{"formula": "zirconium orthosilicate", "sg": "Cmmm, no. 65", "xc": "PW91", "calculated direct band gap [eV]": 1.505}
{"formula": "Zn₂NCl", "sg": "P3m1, no. 156", "xc": "LDA", "remark": "doubtful: it includes the strain energy of another functional's geometry", "enthalpy of formation [eV atom⁻¹]": -0.46}
{"formula": "HgCdSeTe", "sg": "Pmm2, no. 25", "case": "-4.5% biaxial strain parallel to (010)", "xc": "Stillinger-Weber (force field)", "V/N [Å3/atom]": 29.3}
{"formula": "monoclinic zirconium oxide", "sg": "P2₁/c, no. 14", "case": "-0.75% biaxial strain parallel to (010)", "xc": "PET-OMat-S (machine-learned potential)", "V/N [Å3/atom]": 11.9, "lab value": "unstrained ZrO2 (P21/c): volume 11.73 Å³/atom (298 K, diffraction)"}
{"formula": "Sn₄SSe₃", "sg": "Imma, no. 74", "xc": "SevenNet-l3i5 (machine-learned potential)", "V/N [Å3/atom]": 27.1}
{"formula": "Sr₂InTaO₆", "sg": "C2/m, no. 12", "case": "(100) plane strained biaxially by +3%, remaining dimensions unchanged", "xc": "PBE", "mean nearest-neighbour distance [Å]": 2.156, "minimum distance from Sr to its nearest neighbors [Å]": 2.603, "largest Sr–ligand distance in the first coordination shell [Å]": 2.699}
{"formula": "wurtzite MgO", "sg": "P63mc", "xc": "mBJ", "calculated direct band gap [eV]": 5.706, "lab value": "MgO (Fm-3m): band gap 7.7 eV (approximate)"}
{"formula": "gallium sesquisulfide", "sg": "R-3c, no. 167", "case": "+1.2% biaxial strain parallel to (0001)", "xc": "PBE", "lowest zone-center optical phonon frequency (negative if imaginary) [cm-1]": 65.45}
{"formula": "NiSbS₃", "sg": "C2/m, no. 12", "xc": "r2SCAN+rVV10", "DOS within ~0.2 eV of E_F [states/eV per atom]": 0.418}
{"formula": "MoCo", "sg": "R-3m, no. 166", "case": "at the lattice parameters of MoRu", "xc": "r²SCAN", "net magnetic moment μ [μ_B/atom]": 0.89}
{"formula": "stannite copper manganese tin sulfide", "case": "(100) plane strained biaxially by +1.5%, remaining dimensions unchanged", "xc": "PBE", "mean nearest-neighbour distance [Å]": 2.373, "minimum distance from Cu to its nearest neighbors [Å]": 2.344, "largest Cu–ligand distance in the first coordination shell [Å]": 2.347}
{"formula": "α-quartz silicon dioxide", "case": "(0001) plane strained biaxially by +3.6%, remaining dimensions unchanged", "xc": "Tersoff (force field)", "elastic strain energy [meV/atom]": 18.05, "avg. in-plane stress (+ = tension) [GPa]": 5.671}